Simulation summary

Calculations on Zn4Cu3 (I4/mmm, no. 139) with MS-B86bl yield a density of states N(E) averaged over approximately E_F ± 0.2 eV of 0.230 states/eV per atom.
With AM05, we obtain for Co2PdCu2 (C2/m, no. 12) (↑↑ spin arrangement) an average volume per atom of 11.6 Å3/atom.
With PBEsol+D3, we obtain for Zn2Si2P3Sb (C2, no. 5) (using the Zn2Si2P3As cell parameters) an electron effective mass m* of 0.29 m_0.
With r2SCAN, we obtain for CsLaTa2O6 (Fm-3m, no. 225) an average volume per atom of 13.6 Å3/atom.
Calculations on Ti5Rh3 (Im-3m, no. 229) with HSE06 yield a K_0 of 188 GPa.
Calculations on In7GaP5As3 (P3m1, no. 156) with r2SCAN yield an orientationally averaged effective hole mass (harmonic average) of 0.161 m_0.
Calculations on Mg2HgZn2Te5 (I-4m2, no. 119) with HSE06 yield a theoretical density of 5.274 g cm⁻³, an average nearest-neighbor distance of 2.727 Å, an a of 4.481 Å, a c-axis lattice parameter of 31.93 Å and a mean Hg-site bond distance (CN = 4) of 2.823 Å.
Calculations on Cu4Ag3Sn3 (P3m1, no. 156) with LDA yield a calculated band gap of 0.00 eV.
With SevenNet-l3i5 (machine-learned potential), we obtain for Ru2PtAl3 (P4/mmm) a K_0 of 204 GPa.
Calculations on K2SBr3Cl3 (Fmm2, no. 42) with r2SCAN yield a formation enthalpy of -1.08 eV/atom.
Calculations on HgIn2PbI3Cl (P1) (Cm order with 37% unlike pairs) with r2SCAN yield a calculated band gap of 1.48 eV.
With revTPSS, we obtain for MoCr5 (Cmmm, no. 65) a density of states N(E) averaged over approximately E_F ± 0.2 eV of 0.670 states/eV per atom.
Calculations on Mn5Pd (Amm2, no. 38) with SevenNet-0 (machine-learned potential) yield an average volume per atom of 11.9 Å3/atom.
With HSE06+D3(BJ), we obtain for WMoAs2Br2 (P3m1, no. 156) (+1% isotropic strain within the (0001) plane) a calculated direct band gap of 1.534 eV.
With PBEsol, we obtain for Pt5CuP (P4/mmm, no. 123) (remark: without LO-TO splitting) a highest optical phonon frequency at Γ of 352 cm^-1.
With r2SCAN, we obtain for NaBrF2 (R-3m, no. 166) ((0001) biaxial strain, ε_∥ = -3.6%, ε_⊥ = 0) a calculated direct band gap of 1.657 eV.
Calculations on Nb2Cu (P63/mmc, no. 194) with mBEEF yield a density of states N(E) averaged over approximately E_F ± 0.2 eV of 0.857 states/eV per atom.
With PET-OMat-S (machine-learned potential), we obtain for VMo2 (P-3m1, no. 164) (remark: without LO-TO splitting) a highest optical phonon frequency at Γ of 249 cm^-1.
Calculations on RuCoAg2Al6 (P3m1, no. 156) with SevenNet-0 (machine-learned potential) yield a G_VRH of 34.35 GPa, a Young's modulus (Voigt–Reuss–Hill average) of 94.28 GPa, an elastic modulus C11 of 174.0 GPa, an elastic modulus C12 of 111.5 GPa, an elastic modulus C13 of 87.67 GPa and an elastic modulus C33 of 186.3 GPa.
Calculations on cubic perovskite cesium magnesium fluoride (initially P4/mbm) with r2SCAN+D3(BJ)-ATM yield a calculated band gap of 8.06 eV.
Calculations on Mo6SnPb (Pm-3, no. 200) (+0.75% isotropic strain within the (001) plane) with PET-OMAD-S (machine-learned potential) yield a strain energy of 2.616 meV/atom and a direction-averaged in-plane stress σ_ip (positive for tension) of 3.352 GPa.
Calculations on T′-phase lanthanum cuprate (shear strain of +1.2% between the [100] and [001] directions) with AM05 yield a density of states N(E) averaged over approximately E_F ± 0.2 eV of 0.159 states/eV per atom, a strain energy of 0.287 meV/atom and a shear component of the stress tensor of 0.543 GPa.
With r2SCAN+rVV10, we obtain for NaAuTe2 (C2/m, no. 12) ((001) biaxial strain, ε_∥ = +2%, ε_⊥ = 0) a density of states N(E) averaged over approximately E_F ± 0.2 eV of 0.167 states/eV per atom and an average band velocity magnitude at E_F of 8.353 10⁵ m/s.
With PET-OMat-S (machine-learned potential), we obtain for CuC2N3 (Pnma) (remark: doubtful: it relaxed to a cell whose proportions differ from the given one's by over 8%) a formation enthalpy of 0.23 eV/atom.
Calculations on magnesium metagermanate ilmenite with HSE06@PBE yield a calculated direct band gap of 6.046 eV. Experiment gives MgGeO3 (Pbca) an optical gap of 5.68 eV (polycrystal, 295 K, diffuse reflectance).
Calculations on manganese disilicide (P4/mmm, no. 123) with LDA yield an average volume per atom of 12.8 Å3/atom.
Calculations on Sr6TaO8 (Fm-3m, no. 225) with LDA yield a formation enthalpy of -3.34 eV/atom.
With r2SCAN, we obtain for MnTiCl6 (R-3, no. 148) an average volume per atom of 22.6 Å3/atom.
Calculations on CrFe2Ni5 (I4/mmm, no. 139) with PET-OMat-S (machine-learned potential) yield a G_VRH of 92.52 GPa, a Young's modulus (Voigt–Reuss–Hill average) of 235.3 GPa, an elastic modulus C11 of 327.0 GPa, an elastic modulus C12 of 57.54 GPa, an elastic modulus C13 of 130.2 GPa and an elastic modulus C33 of 254.7 GPa.
Calculations on Li4UO5 (I4/m, no. 87) (+2.25% isotropic strain within the (001) plane) with PBEsol yield a calculated direct band gap of 2.182 eV.
With TM, we obtain for MnAuSe4 (P2/m, no. 10) (↑↑ spin arrangement) a calculated band gap of 0.00 eV.
Calculations on Zr2PbP (P63/mmc, no. 194) ((10-10) biaxial strain, ε_∥ = -1.5%, ε_⊥ = 0) with r2SCAN yield an average nearest-neighbor distance of 2.674 Å, a shortest bond length from Pb to its first coordination sphere of 3.062 Å and a maximum distance from Pb to its first-shell neighbors of 3.063 Å.